First-principles data

## Na2Mn3Cl8 (No. 166), chlorine-site oxygen (3-fold site), 1 out of 16
DFT (PBEsol) results
remark: doubtful
maximum atom-resolved spin moment: 3.866 μ_B

## beta-trilithium tantalate, tantalum-site rhenium, 1 out of 4
DFT (PBEsol) results
remark: doubtful: differences from other cells or methods may come from unequal k-meshes, smearings or other settings
maximum atom-resolved spin moment: 0.936 μ_B

## manganese disilicide (No. 139), (001) face, d_slab = 14.6 Å
LDA (VWN) results
remark: doubtful: the run may have ended in a false, metastable or unconverged electronic or spin state
maximum atom-resolved spin moment: 0.000 μ_B

## NiIn2GeO6 (No. 146)
r2SCAN meta-GGA results
maximum atom-resolved spin moment: 1.681 μ_B

## nickelous oxide (No. 166)
r2SCAN meta-GGA results
maximum atom-resolved spin moment: 1.589 μ_B
lab value: ordered moment 1.8 μB (NaCl type, rhombohedrally distorted, for Ni)

## chromium silicon tritelluride (No. 148)
r2SCAN+D3(BJ) results
maximum atom-resolved spin moment: 3.318 μ_B
lab value: ordered moment 2.86 μB (layered rhombohedral, single crystal, for Cr, 2 K, dc magnetization)

## CdBiS2Cl (No. 12), neutral bismuth on the cadmium site (next to 6 S), 30 atoms/cell
r2SCAN meta-GGA results
maximum atom-resolved spin moment: 0.208 μ_B

## Rb2TiF5 (No. 71)
r2SCAN meta-GGA results
maximum atom-resolved spin moment: 0.904 μ_B

## barium manganese tetrafluoride (No. 36)
r2SCAN+rVV10 results
remark: not the ground state
maximum atom-resolved spin moment: 4.395 μ_B
lab value: ordered moment 4.8 μB (for Mn, neutron diffraction)

## MnB2GeO6 (R-3)
MS-PBEl results
maximum atom-resolved spin moment: 4.597 μ_B

## Ga6P3AsSb2 (No. 156), neutral antimony-site vacancy (site 2 of 2), 36 atoms/cell
r2SCAN meta-GGA results
remark: doubtful
maximum atom-resolved spin moment: 0.040 μ_B

## yttrium oxide chloride (No. 166), chlorine-site sulfur, 1 out of 8
rVV10 results
remark: doubtful: differences from other cells or methods may come from unequal k-meshes, smearings or other settings
maximum atom-resolved spin moment: 0.666 μ_B

## TaTi2O6 (No. 136), (001) face, d_slab = 8.9 Å
BLYP results
maximum atom-resolved spin moment: 0.575 μ_B

## CsNiC2N2Cl (I4/mmm)
DFT (PBEsol) results
maximum atom-resolved spin moment: 1.445 μ_B

## K2Cu3Se4O12 (No. 2)
EV93 results
maximum atom-resolved spin moment: 0.656 μ_B

## CaMn2As2 (No. 164), arsenic-site tellurium, 1 out of 12
HSE06 hybrid DFT results
remark: doubtful
maximum atom-resolved spin moment: 4.373 μ_B

## IrIn2O6 (No. 136), (001) face, d_slab = 9.8 Å
r2SCAN meta-GGA results
maximum atom-resolved spin moment: 1.255 μ_B
DOS within ~0.2 eV of E_F: 0.166 states/eV per atom
degree of spin polarisation around E_F: -22.02 %

## TiMnO4 (No. 119)
DFT (PBEsol) results
maximum atom-resolved spin moment: 2.404 μ_B

## LiMgFeO3 (No. 5)
mBEEF results
maximum atom-resolved spin moment: 4.057 μ_B

## CsFeS2O8 (P-3), neutral S vacancy, 36-atom cell
r2SCAN meta-GGA results
remark: not the ground state
maximum atom-resolved spin moment: 4.092 μ_B

## α-copper(II) orthovanadate
r2SCAN+D3(BJ)-ATM results
maximum atom-resolved spin moment: 0.687 μ_B

## manganese(II) antimonate (No. 162)
AM05+U results
maximum atom-resolved spin moment: 4.653 μ_B
lab value: MnSb2O6 (trigonal chiral P321): ordered moment 4.6 μB (for Mn, 2.6 K, neutron powder diffraction)

## V2CdCl6 (C2/m), Nb substituting for V, 1 in 6
rVV10 results
remark: not the ground state
maximum atom-resolved spin moment: 2.551 μ_B

## LiFePb2O6, slab model of the (010) surface, ~8 Å thick, indexed on the ordered crystal's axes, outermost Pb replaced by Hf
BEEF-vdW results
maximum atom-resolved spin moment: 2.931 μ_B